Crystal; Space group; System; Functional; Remark; Result; expt.
Li2NbSe2; P-4m2; (001) in-plane biaxial strain of +1.6%; r²SCAN; -; "density of states within about 0.2 eV of the Fermi level 0.728 states/eV per atom; energy relative to the unstrained cell 1.850 meV/atom; mean in-plane stress, positive in tension 1.011 GPa"; -
Ge3SeTe2; C2/m; at a pressure of 1 GPa; r²SCAN; -; volume 24.6 Å³ per atom; -
W3MoS8; Imm2; -1% [100] uniaxial strain; PBE+D3(BJ); -; volume 17.3 Å³ per atom; -
GeSiO4; Cmmm; +2% [010] uniaxial strain; DFT-LDA; doubtful: it includes the strain energy of another functional's geometry; energy relative to the unstrained cell 10.49 meV/atom; -
InVP2I2; P-6m2; -; SCAN; -; density of states within about 0.2 eV of the Fermi level 0.393 states/eV per atom; -
GaAl3As4; P2/m; under biaxial strain of +2% in the (100) plane, other dimensions fixed; GGA-PBE; -; "density of states within about 0.2 eV of the Fermi level 0.322 states/eV per atom; energy relative to the unstrained cell 7.838 meV/atom; mean in-plane stress, positive in tension 3.136 GPa"; -
RuAl2; I4/mmm; -; MACE-MPA-0 (machine-learned potential); -; "elastic constant C44 144.7 GPa; Poisson's ratio (Hill average) 0.233; longitudinal speed of sound in a polycrystal 7.240 km/s; transverse speed of sound in a polycrystal 4.271 km/s; elastic Debye temperature 587.6 K"; RuAl2 (orthorhombic TiSi2 type, Fddd): Debye temperature = 520 K (ceramic, from elastic constants, ultrasonic pulse echo)
SbAs7; Pm; (100) in-plane biaxial strain of +0.5%; DFT-LDA; doubtful; density of states within about 0.2 eV of the Fermi level 0.104 states/eV per atom; -
Ru3Ni; Immm; -; GGA-PBE; -; "density of states within about 0.2 eV of the Fermi level 1.122 states/eV per atom; mean Fermi velocity 3.435 10⁵ m/s"; -
Co2CuAl2; I4/mmm; -; r²SCAN; -; net magnetic moment 0.54 μB per atom; -
double perovskite Ba2NiMoO6; Fm-3m; at a pressure of 4 GPa; LDA+U; -; largest spin moment on one atom 1.738 μB; Ba2NiMoO6 (Fm-3m) at ambient pressure: ordered moment = 2.04 μB (for Ni, neutron powder diffraction)
Mn3Co3Sn2; P-4m2; (001) in-plane biaxial strain of -2.4%; GGA-PBEsol; -; volume 13.0 Å³ per atom; -